## ordered InAs0.75P0.25 [P-43m], +2.4% biaxial strain in the (001) plane
PET-OMat-S (machine-learned potential) results
remark: without LO-TO splitting
highest optical phonon frequency at Γ: 269 cm⁻¹

## alpha-NaOH [Cmcm]
PBE results
remark: without LO-TO splitting
highest optical phonon frequency at Γ: 3717 cm⁻¹

## Mg5S4Se [R3m]
PET-MAD-S 1.6 (machine-learned potential) results
remark: without LO-TO splitting
highest optical phonon frequency at Γ: 410 cm⁻¹

## Co5Fe7Ni2 [P2/m]
EAM (force field) results
remark: without LO-TO splitting
highest optical phonon frequency at Γ: 306 cm⁻¹

## TiAuAg2 [P4/mmm]
PET-OMat-S (machine-learned potential) results
remark: without LO-TO splitting
highest optical phonon frequency at Γ: 190 cm⁻¹

## ordered Mg0.5Zn0.5Se [P3m1]
SevenNet-l3i5 (machine-learned potential) results
remark: without LO-TO splitting
highest optical phonon frequency at Γ: 301 cm⁻¹

## AgCdMg2 [Fm-3m], at 8 GPa
r2SCAN results
remark: without LO-TO splitting
highest optical phonon frequency at Γ: 268 cm⁻¹

## Si-II, +2% biaxial strain in the (001) plane
PBEsol results
remark: without LO-TO splitting
highest optical phonon frequency at Γ: 304 cm⁻¹
experimental value: unstrained Si (Fd-3m): highest zone-centre phonon = 523 cm⁻¹ (298 K, Raman scattering)

## ordered Rb0.5Li0.5Ta0.5Nb0.5O3 [R3m]
MACE-MPA-0+D3(BJ) (machine-learned potential) results
remark: without LO-TO splitting
highest optical phonon frequency at Γ: 896 cm⁻¹

## InAuO [P4/mmm]
SevenNet-0 (machine-learned potential) results
remark: doubtful: it relaxed to a cell whose proportions differ from the given one's by over 8%; without LO-TO splitting
highest optical phonon frequency at Γ: 129 cm⁻¹

## ordered In0.75Al0.25P [P-4m2], on the lattice of Ga3AlP4
PBEsol results
remark: without LO-TO splitting
highest optical phonon frequency at Γ: 530 cm⁻¹

## ordered Sc0.6In0.4N [R-3m], +0.75% biaxial strain in the (0001) plane
MACE-MPA-0+D3(BJ) (machine-learned potential) results
remark: without LO-TO splitting
highest optical phonon frequency at Γ: 562 cm⁻¹

## trigonal Te [P3121]
rSCAN results
remark: doubtful: it relaxed to a cell whose proportions differ from the given one's by over 8%; without LO-TO splitting
highest optical phonon frequency at Γ: 142 cm⁻¹
experimental value: highest zone-centre phonon = 141.2 cm⁻¹ (powder, Raman)

## ordered Ga0.75Al0.25As [Pmm2], -2% biaxial strain in the (100) plane
PET-OMAD-S (machine-learned potential) results
remark: without LO-TO splitting
highest optical phonon frequency at Γ: 365 cm⁻¹

## CoNiSi4 [P4/mmm], +2% uniaxial strain along [001], other dimensions held
PET-OMat-S (machine-learned potential) results
remark: without LO-TO splitting
highest optical phonon frequency at Γ: 367 cm⁻¹

## Au2Hf [I4/mmm]
PBEsol results
remark: without LO-TO splitting
highest optical phonon frequency at Γ: 148 cm⁻¹

## SnO2 [P6222]
r2SCAN results
remark: without LO-TO splitting
highest optical phonon frequency at Γ: 923 cm⁻¹
experimental value: SnO2 (rutile, P42/mnm): highest zone-centre phonon = 779.2 cm⁻¹ (powder, Raman)

## PbSnO2 [P4/nmm], +1.6% biaxial strain in the (001) plane
PET-OMAD-S+D3(BJ) (machine-learned potential) results
remark: without LO-TO splitting
highest optical phonon frequency at Γ: 478 cm⁻¹

## CuAu-ordered GaP0.5As0.5 [P-4m2]
revPBE results
remark: without LO-TO splitting
highest optical phonon frequency at Γ: 333 cm⁻¹

## N4TaW3 [P-3m1]
PET-OMat-S (machine-learned potential) results
remark: without LO-TO splitting
highest optical phonon frequency at Γ: 551 cm⁻¹

## HgInGaTe4 [I-4], +2.25% biaxial strain in the (001) plane, other dimensions held
PET-OMAD-S (machine-learned potential) results
remark: without LO-TO splitting
highest optical phonon frequency at Γ: 196 cm⁻¹

## Br2LiTl [P4/mmm]
PET-OMAD-S (machine-learned potential) results
remark: without LO-TO splitting
highest optical phonon frequency at Γ: 304 cm⁻¹

## TiNbSi2 [R-3m]
PBEsol results
remark: without LO-TO splitting
highest optical phonon frequency at Γ: 404 cm⁻¹

## Ca2O5Te [C2/c]
SevenNet-0 (machine-learned potential) results
remark: without LO-TO splitting
highest optical phonon frequency at Γ: 686 cm⁻¹

## ordered Ga0.5Al0.5As [P3m1]
PET-OMat-S (machine-learned potential) results
remark: without LO-TO splitting
highest optical phonon frequency at Γ: 346 cm⁻¹

## Mg6SSe4Te [P3m1]
MACE-MPA-0 (machine-learned potential) results
remark: without LO-TO splitting
highest optical phonon frequency at Γ: 351 cm⁻¹

## ordered GaTe0.5Se0.5 [P-6m2]
r2SCAN+D3(BJ) results
remark: without LO-TO splitting
highest optical phonon frequency at Γ: 299 cm⁻¹

## L12 Ni3Si, on the lattice of Ni3Ge
PET-OMat-S (machine-learned potential) results
remark: without LO-TO splitting
highest optical phonon frequency at Γ: 284 cm⁻¹

## TiTaWCo9 [P3m1]
EAM (force field) results
remark: without LO-TO splitting
highest optical phonon frequency at Γ: 338 cm⁻¹

## Ag2AuSb3 [Fmm2]
MACE-MPA-0 (machine-learned potential) results
remark: without LO-TO splitting
highest optical phonon frequency at Γ: 142 cm⁻¹

## Al2NP [P3m1]
PBEsol results
remark: without LO-TO splitting
highest optical phonon frequency at Γ: 644 cm⁻¹

## CaLiNiP2 [I-4m2]
BLYP results
remark: without LO-TO splitting
highest optical phonon frequency at Γ: 475 cm⁻¹